crystal & symmetry & case & method & remark & calculated band gap E$_g$ [eV] & experimental value \\
\hline
tetragonal Zn$_2$SrGe$_2$ & I4/mmm & - & DFT (LDA) & - & 0.00 & band gap 0 eV (metallic, no gap) \\
hexagonal Pb$_2$Ag$_2$ZrCa & P-62m & - & DFT-PBE & - & 0.00 & - \\
sinoite (disilicon dinitride oxide) & - & -2.4% [100] uniaxial strain & DFT (LDA) & - & 5.12 & - \\
HfWSi & Ima2 & - & WC & - & 0.00 & - \\
rhombohedral B$_4$AlNAs$_4$ & R3m & - & DFT-HSE06 & - & 1.49 & - \\
orthorhombic Pt$_2$CoSi$_6$ & Immm & - & optB86b-vdW & - & 0.00 & - \\
arsenopyrite iron arsenide sulfide & - & +1% (100) biaxial strain & DFT-PBEsol & - & 0.74 & unstrained FeAsS (P21/c): band gap 0.78 eV \\
orthorhombic InSc$_5$N$_6$ & Cmmm & -1% (100) biaxial strain & DFT-PBE & - & 0.35 & - \\
HfTiNbN3 & P3m1 & - & WC & - & 0.00 & - \\
orthorhombic cadmium indium oxide (CdIn$_2$O$_4$) & Imma & +1.5% biaxial strain in (001), no Poisson relaxation & DFT-PBE & - & 0.00 & - \\
Ruddlesden-Popper distrontium stannate & I4/mmm & +2.4% biaxial strain in (100), no Poisson relaxation & HSE06@PBE & - & 4.08 & unstrained Sr2SnO4 (Cmce): optical gap 4.6 eV (roughly, at an unstated temperature, by optical absorption) \\
Ga$_2$In$_2$SSe$_3$ & - & freestanding sheet, biaxially strained in plane by +4.8% & HSE06@PBE & - & 1.44 & - \\
In2B2P3As & Pmm2 & -1.5% biaxial strain in the (100) plane & DFT-PBEsol & - & 0.00 & - \\
ZrHf$_2$S$_2$Se$_4$ & - & freestanding sheet & DFT-PBEsol & - & 0.50 & - \\
hexagonal chromium disilicide & - & +3% [0001] uniaxial strain & GW (G0W0 from PBE) & - & 0.54 & unstrained CrSi2 (P6222): band gap 0.3 eV (approximate) \\
monoclinic Zr$_5$HfN$_6$ & P2/m & +1.2% (001) biaxial strain & DFT-PBEsol & - & 0.00 & - \\
monoclinic BiSb$_3$Se$_2$Te$_3$S & Cm & - & HSE06@PBE & doubtful: the step to a band edge, which was taken from another method's bands, may not hold here & 0.00 & - \\
monoclinic GeSnO$_4$ & P2$_1$/c & +1.6% biaxial strain in (001), no Poisson relaxation & DFT-PBEsol & - & 0.18 & - \\
tetragonal lead(II) titanate & - & at p = 2.5 GPa & GW (G0W0 from LDA) & - & 3.08 & - \\
tetragonal Ni$_2$BaGeSi & I4mm & - & LAK & - & 0.00 & - \\
hexagonal Li$_6$PBi & P-6m2 & +0.75% (0001) biaxial strain & PBE0 & - & 1.38 & - \\
rhombohedral VTi$_3$C$_2$N$_2$ & R3m & -3% (0001) biaxial strain & DFT-PBEsol & - & 0.00 & - \\
alpha-germanium(II) sulfide & - & -1.5% biaxial strain in (100), no Poisson relaxation & rev-vdW-DF2 & - & 0.78 & unstrained GeS (Pnma): band gap 1.6 eV \\
zinc-blende BeS & F-43m & -2% uniaxial strain along [001] & PBE0@PBE & - & 4.56 & unstrained BeS (F-43m): band gap 5.5 eV \\